First-principles data

H₄MnO₂Cl₂ (space group C2/m, #12) was studied in DFT (PBE), where its ρ equals 2.137 g/cm³, its mean nearest-neighbour distance equals 1.386 Å, its lattice parameter a equals 7.981 Å, its cell length b equals 8.680 Å, its unit cell dimension c equals 3.747 Å and its β (conventional cell) equals 104.2 deg. Experiment gives H4MnO2Cl2 (C2/m) a density of 2.272 g/cm³ (pycnometry) and a = 7.406, b = 8.803, c = 3.688 Å (298 K, X-ray powder diffraction, on the paper's own axes). spinel Fe₂CoO₄ was studied in r2SCAN meta-GGA, where its ρ equals 5.167 g/cm³, its mean nearest-neighbour distance equals 1.986 Å, its lattice parameter a equals 8.450 Å and its mean Fe-site bond distance (CN = 6) equals 2.036 Å. Experimentally, Fe2CoO4 (Fd-3m) has a density of 5.3 g/cm³ (given as specific gravity) and a = 8.39 Å (spinel).